formula & symmetry & system & measured & method & remark & result \\
\hline
HfSSe & C2/m & +2.25% shear strain between [010] and [001] & - & PBE+D3(BJ) & - & hole mass (harmonic mean over directions) 0.257 m_e; energy relative to the unstrained cell 1.943 meV/atom; shear stress 1.201 GPa \\
ordered Ge$_{0.25}$Si$_{0.75}$ & P3m1 & - & - & BLYP & - & volume 22.2 Å³/atom \\
WReTe$_{4}$ & P-6m2 & - & - & rev-vdW-DF2 & - & formation energy 0.09 eV/atom \\
GaAl$_{2}$As$_{3}$ & I-4m2 & using the GaAl$_{2}$P$_{3}$ cell parameters & - & HSE06@PBE & - & calculated band gap 1.86 eV \\
MgO (magnesium monoxide) & Fm-3m & - & band gap = 7.8 eV (direct) & HSE06 hybrid DFT & - & calculated smallest direct gap 6.585 eV \\
cubic aluminium trifluoride & - & - & - & BLYP & - & Poisson's ratio (Hill average) 0.236; longitudinal speed of sound in a polycrystal 8.300 km/s; transverse speed of sound in a polycrystal 4.878 km/s; elastic Debye temperature 693.8 K \\
Cd$_{2}$BiAsS$_{6}$ & P-31c & - & - & PET-MAD-S 1.6 (machine-learned potential) & - & shear modulus (Hill average) 16.07 GPa; Young's modulus (Hill average) 43.06 GPa; highest zone-centre vibration of the computed cell 334.8 cm⁻¹; energy relative to the P-31m order with 67% unlike pairs -8.603 meV/atom; Poisson's ratio (Hill average) 0.340; longitudinal speed of sound in a polycrystal 3.782 km/s \\
ordered In$_{1.5}$Ga$_{0.5}$S$_{3}$ & R3 & -0.75% axial strain in the [11-20] direction & - & DFT (PBE) & - & volume 21.8 Å³/atom \\
In$_{7}$P$_{6}$As & R3m & ε$_{biax}$ = +1.6% in the (0001) plane & - & DFT (PBEsol) & doubtful: the gap is so narrow that the bands may be inverted & hole mass (harmonic mean over directions) 0.071 m_e \\
ScAlO$_{3}$ (scandium orthoaluminate) & R3c & - & ScAlO3 (Pnma): bulk modulus = 218 GPa (isothermal equation of state from diffraction to 5.2 GPa) & RPBE & - & bulk modulus 169 GPa \\
ordered Ge$_{0.625}$Si$_{0.375}$ & P3m1 & - & - & PBE0 & - & calculated band gap 1.66 eV \\
Na2PtO2 & Immm & +1% uniaxial strain along [001] & - & DFT (PBE) & - & longest distance from O to its first shell of neighbours 2.070 Å; mean transverse strain -0.210 % \\